Calculated properties

fcc Ti was studied in SevenNet-l3i5 (machine-learned potential), where its GH equals 8.15 GPa, its Young's modulus (Voigt–Reuss–Hill average) equals 23.86 GPa, its elastic constant C11 equals 114.4 GPa, its elastic constant C12 equals 108.9 GPa and its elastic constant C44 equals 16.14 GPa. Experiment gives Ti (P63/mmc) a shear modulus of 44.8 GPa (polycrystal, annealed). Experiment gives Ti (hcp, P63/mmc) a Young's modulus of 120 GPa. Within MACE-MPA-0 (machine-learned potential), BaCaNb2O6 (P4/mmm, tetragonal) is found to have a GH of 63.42 GPa, a Young's modulus (Voigt–Reuss–Hill average) of 169.2 GPa, an elastic constant C11 of 321.3 GPa, an elastic constant C12 of 102.3 GPa, an elastic constant C13 of 90.40 GPa and an elastic constant C33 of 321.5 GPa. Within PBEsol, cubic perovskite SrSnO3 is found to have a GH of 93.97 GPa, a Young's modulus (Voigt–Reuss–Hill average) of 234.9 GPa, an elastic constant C11 of 306.6 GPa, an elastic constant C12 of 81.75 GPa and an elastic constant C44 of 83.34 GPa. Mg2Pd3O8 (P63mc, hexagonal) was studied in PET-OMAD-S (machine-learned potential), where its GH equals 52.64 GPa, its Young's modulus (Voigt–Reuss–Hill average) equals 139.3 GPa, its elastic constant C11 equals 267.2 GPa, its elastic constant C12 equals 132.7 GPa, its elastic constant C13 equals 86.52 GPa and its elastic constant C33 equals 133.8 GPa. ordered Cs0.5Na0.5F (P4/mmm, tetragonal) was studied in PET-MAD-S 1.6 (machine-learned potential), where its GH equals 13.72 GPa, its Young's modulus (Voigt–Reuss–Hill average) equals 35.97 GPa, its elastic constant C11 equals 50.82 GPa, its elastic constant C12 equals 28.22 GPa, its elastic constant C13 equals 15.23 GPa and its elastic constant C33 equals 66.36 GPa. TlGaBi2 (P4/mmm, tetragonal) was studied in PET-OMAD-S (machine-learned potential), where its GH equals 9.56 GPa, its Young's modulus (Voigt–Reuss–Hill average) equals 26.78 GPa, its elastic constant C11 equals 57.34 GPa, its elastic constant C12 equals 48.00 GPa, its elastic constant C13 equals 39.97 GPa and its elastic constant C33 equals 45.97 GPa. face-centered cubic Sc was studied in PET-OMAD-S (machine-learned potential), where its GH equals 24.03 GPa, its Young's modulus (Voigt–Reuss–Hill average) equals 61.99 GPa, its elastic constant C11 equals 72.29 GPa, its elastic constant C12 equals 37.69 GPa and its elastic constant C44 equals 29.94 GPa. When Sc (P63/mmc) is measured, the shear modulus is 30.6 GPa (single crystal, Hill average of measured single-crystal constants) and the Young's modulus is 74.4 GPa (CRC handbook value). ZnHgSeTe (R3m, rhombohedral) was studied in Stillinger-Weber (force field), where its GH equals 19.13 GPa, its Young's modulus (Voigt–Reuss–Hill average) equals 51.46 GPa, its elastic constant C11 equals 77.23 GPa, its elastic constant C12 equals 41.54 GPa, its elastic constant C13 equals 42.49 GPa and its elastic constant C33 equals 94.39 GPa.